DFT results

We ran r²SCAN on polar orthorhombic (Pca21) HfO₂ with Ti on 6.25% of the cation sites ((001) growth plane, -1% biaxial strain, disorder represented by a single quasi-random Hf₃₀Ti₂O₆₄ supercell) (remark: not checked against measurements) and found that its cell length a is 5.190 Å, its unit-cell parameter b is 4.961 Å and its unit-cell dimension along the c axis is 5.075 Å.
We ran r²SCAN on wurtzite-structure AlN containing 8.33 at.% boron and 8.33 at.% lanthanum relative to total cations (fully relaxed, single Al₄₀B₄La₄N₄₈ SQS) (remark: not checked against measurements) and found that its cell length a is 3.171 Å and its unit-cell dimension along the c axis is 4.986 Å.
We ran GGA-PBEsol on rock-salt Al₀.₆₇Sc₀.₃₃N doped with 4.17 at.% Y (cation basis) (fully relaxed, single Al₃₀Sc₁₆Y₂N₄₈ SQS) (remark: not checked against measurements) and found that its cell length a is 4.254 Å.
We ran r2SCAN+rVV10 on rutile TiO₂ codoped with 4 Al_Ti and 4 Ta_Ti per 8 f.u. (lowest-energy configuration found, zero stress, space group P4̄21m, axes of the ideal rutile cell with a ≤ b) (remark: not checked against measurements) and found that its a-axis length is 4.558 Å, its b lattice parameter is 4.558 Å, its length of lattice vector c is 2.958 Å and its volume per f.u. is 30.73 Å^3.
When a TiO₂/SiO₂ superlattice (rutile phase, (101) stacking) (alternating blocks of 2 and 2 cation layers, unstressed cell, P21/c, crystallographic axes of ideal rutile) is calculated with r2SCAN+rVV10 (remark: not checked against measurements), the a-axis length is 4.366 Å, the b lattice parameter is 4.372 Å, the length of lattice vector c is 2.835 Å, the volume per f.u. is 27.05 Å^3 and the largest absolute difference between a cell angle and 90° is 0.6 degrees.
We ran GGA-PBEsol on rock salt GaN with Y on 16.7% of the cation sites (stress-free, one quasi-random Ga40Y8N48 cell) (remark: not checked against measurements) and found that its cell length a is 4.421 Å.
In the lab, HfC (Fm-3m) shows a = 4.641 Å. When hafnium carbide [Fm3̄m, No. 225] is calculated with r²SCAN, the cell length a is 4.641 Å and the formation energy (against diamond) is -1.1 eV per atom.
When wurtzite-structure GaN containing 16.7 at.% magnesium and 8.33 at.% niobium relative to total cations (fully relaxed, single Ga₃₆Mg₈Nb₄N₄₈ SQS) is calculated with HSE (remark: not checked against measurements), the cell length a is 3.239 Å and the unit-cell dimension along the c axis is 5.207 Å.
When a TiO₂/SiO₂ superlattice (rutile phase, (110) stacking) (1 and 3 cation planes in turn, stress-free, space group Pmm2, the ideal rutile cell's axes a ≤ b) is calculated with r2SCAN+rVV10 (remark: not checked against measurements), the a-axis length is 4.304 Å, the b lattice parameter is 4.304 Å, the length of lattice vector c is 2.734 Å, the volume per f.u. is 25.32 Å^3 and the largest absolute difference between a cell angle and 90° is 0.1 degrees.
We ran r²SCAN on Zn/Hf co-doped zinc-blende AlN (25% Zn and 25% Hf, as fractions of cation sites) (fully relaxed, single Al₂₄Zn₁₂Hf₁₂N₄₈ SQS) (remark: not checked against measurements) and found that its cell length a is 4.567 Å.
We ran GGA-PBEsol on polar orthorhombic ZrO₂ (space group Pca2_1) with compensating V_O on 3.12% of O sites and La on 12.5% of cation sites, the dopants filling adjacent cation planes normal to the b axis in turn (fully relaxed Zr₂₈La₄O₆₂ supercell) (remark: not checked against measurements) and found that its cell length a is 5.283 Å, its unit-cell parameter b is 5.137 Å and its unit-cell dimension along the c axis is 5.149 Å.
When an anatase TiO₂ supercell of 8 formula units with 2 Ti replaced by Ga and 2 H added interstitially (energetically preferred among sampled configurations, mechanically free, P21 structure, axes a ≤ b of the anatase parent cell) is calculated with DFT-LDA (remark: not checked against measurements), the a-axis length is 3.700 Å, the b lattice parameter is 3.700 Å, the length of lattice vector c is 9.668 Å, the volume per f.u. is 33.08 Å^3 and the largest absolute difference between a cell angle and 90° is 0.3 degrees.
When wurtzite-structure GaN containing 4.17 at.% zinc and 2.08 at.% niobium relative to total cations (fully relaxed, single Ga₄₅Zn₂NbN₄₈ SQS) is calculated with GGA-PBEsol (remark: not checked against measurements), the cell length a is 3.192 Å and the unit-cell dimension along the c axis is 5.193 Å.
When layered hexagonal Al₀.₆₇Sc₀.₃₃N alloyed with B (16.7% of the cation sublattice), flat layers imposed (epitaxial constraint: wurtzite-phase (0001), biaxial strain +2%, single quasirandom configuration, Al₂₄Sc₁₆B₈N₄₈) is calculated with GGA-PBEsol (remark: not checked against measurements), the cell length a is 3.287 Å and the unit-cell dimension along the c axis is 4.575 Å.
We ran r²SCAN on wurtzite ZnO with Be on 16.7% of the cation sites (stress-free, one quasi-random Zn40Be8O48 cell) (remark: not checked against measurements) and found that its cell length a is 3.141 Å and its unit-cell dimension along the c axis is 5.066 Å.
We ran DFT-LDA on the anatase polymorph of TiO₂ (-2% biaxially strained (112) film, C2/c structure, axes as in the parent anatase cell, taking a ≤ b) (remark: not checked against measurements) and found that its a-axis length is 3.733 Å, its b lattice parameter is 3.733 Å, its length of lattice vector c is 9.367 Å, its volume per f.u. is 32.59 Å^3 and its largest absolute difference between a cell angle and 90° is 2.0 degrees.
When polar orthorhombic (Pca21) HfO2 with Gd on 12.5% of the cation sites, Ce on 6.25% of the cation sites and compensating vacancies on 3.12% of the O sites (stress-free, one quasi-random Hf26Gd4Ce2O62 cell) is calculated with r²SCAN (remark: not checked against measurements; the polar phase is strongly distorted), the cell length a is 5.252 Å, the unit-cell parameter b is 5.132 Å and the unit-cell dimension along the c axis is 5.143 Å.
We ran GGA-PBEsol on zinc blende Al0.67Sc0.33N with La on 16.7% of the cation sites (stress-free, one quasi-random Al24Sc16La8N48 cell) (remark: not checked against measurements) and found that its cell length a is 4.707 Å.
When rutile TiO2 with 1 Hf for Ti in 8 formula units (stress-free, space group C2/m, the ideal rutile cell's axes a ≤ b) is calculated with GGA-PBEsol (remark: not checked against measurements), the a-axis length is 4.631 Å, the b lattice parameter is 4.631 Å, the length of lattice vector c is 2.977 Å, the volume per f.u. is 31.92 Å^3 and the largest absolute difference between a cell angle and 90° is 0.7 degrees.
We ran DFT-LDA on Ba-substituted polar orthorhombic HfO₂ with Ba on 3.12% of cation sites and 1.56% of the O sites vacant to compensate it ((001) growth plane, +3% biaxial strain, disorder represented by a single quasi-random Hf₃₁BaO₆₃ supercell) (remark: not checked against measurements) and found that its cell length a is 5.358 Å, its unit-cell parameter b is 5.128 Å and its unit-cell dimension along the c axis is 4.934 Å.
Experiment gives Ba2NiSi3 (P-62m) a = 11.392, c = 3.938 Å (293 K). We ran r²SCAN on Ba2NiSi3 [P-62m] and found that its cell length a is 11.432 Å and its length of lattice vector c is 3.887 Å.
We ran r2SCAN+rVV10 on Al-substituted polar orthorhombic Hf₀.₅Zr₀.₅O₂ with Al on 6.25% of cation sites and 1.56% of the O sites vacant to compensate it ((111) growth plane, +1% biaxial strain, disorder represented by a single quasi-random Hf₁₅Zr₁₅Al₂O₆₃ supercell) (remark: not checked against measurements) and found that its cell length a is 5.269 Å, its unit-cell parameter b is 5.033 Å and its unit-cell dimension along the c axis is 5.060 Å.
When GaN with the flat-layer hexagonal structure, held unbuckled (epitaxially strained to the (0001) plane of the wurtzite phase at 0% biaxial strain) is calculated with r2SCAN+rVV10 (remark: not checked against measurements), the cell length a is 3.177 Å and the unit-cell dimension along the c axis is 5.052 Å.
When layered hexagonal AlN alloyed with Sc (27.1% of the cation sublattice), flat layers imposed (fully relaxed, single Al₃₅Sc₁₃N₄₈ SQS) is calculated with DFT-LDA, the cell length a is 3.384 Å and the unit-cell dimension along the c axis is 4.204 Å.
We ran GGA-PBEsol on wurtzite-structure GaN with 25% of its cation sites occupied by Fe (fully relaxed, single Ga₃₆Fe₁₂N₄₈ SQS) (remark: not checked against measurements; the atoms moved further after the cell was relaxed, which leaves some stress; an electronic state is unsure) and found that its cell length a is 3.178 Å and its unit-cell dimension along the c axis is 5.183 Å.
We ran r²SCAN on Pt₅AgP [P4/mmm, No. 123] (remark: the lattice has imaginary phonons at 295 K in one or more functionals) and found that its cell length a is 3.917 Å and its length of lattice vector c is 7.076 Å.
When wurtzite-structure AlN containing 16.7 at.% magnesium and 16.7 at.% hafnium relative to total cations ((0001) growth plane, +3% biaxial strain, disorder represented by a single quasi-random Al₃₂Mg₈Hf₈N₄₈ supercell) is calculated with r2SCAN+rVV10 (remark: not checked against measurements), the cell length a is 3.333 Å and the unit-cell dimension along the c axis is 4.844 Å.
When rock-salt Al₀.₈₃Sc₀.₁₇N doped with 4.17 at.% Lu (cation basis) (fully relaxed, single Al₃₈Sc₈Lu₂N₄₈ SQS) is calculated with r2SCAN+rVV10 (remark: not checked against measurements), the cell length a is 4.165 Å.
We ran GGA-PBEsol on wurtzite-structure AlN with 16.7% of its cation sites occupied by Lu ((0001) growth plane, +1% biaxial strain, disorder represented by a single quasi-random Al₄₀Lu₈N₄₈ supercell) (remark: not checked against measurements) and found that its cell length a is 3.246 Å and its unit-cell dimension along the c axis is 5.002 Å.
We ran r²SCAN on polar orthorhombic Hf₀.₅Zr₀.₅O₂ (space group Pca2_1) with 6.25% of the cations replaced by In and 6.25% by Ta (fully relaxed, single Hf₁₄Zr₁₄In₂Ta₂O₆₄ SQS) (remark: not checked against measurements) and found that its cell length a is 5.268 Å, its unit-cell parameter b is 5.044 Å and its unit-cell dimension along the c axis is 5.078 Å.
When wurtzite-structure AlN containing 8.33 at.% boron and 8.33 at.% gadolinium relative to total cations (fully relaxed, single Al₄₀B₄Gd₄N₄₈ SQS) is calculated with HSE (remark: not checked against measurements), the cell length a is 3.144 Å and the unit-cell dimension along the c axis is 4.952 Å.
When polar orthorhombic (Pca21) HfO₂ with Ti on 12.5% of the cation sites ((111) growth plane, +2% biaxial strain, disorder represented by a single quasi-random Hf₂₈Ti₄O₆₄ supercell) is calculated with DFT-LDA (remark: not checked against measurements), the cell length a is 5.220 Å, the unit-cell parameter b is 4.968 Å and the unit-cell dimension along the c axis is 5.000 Å.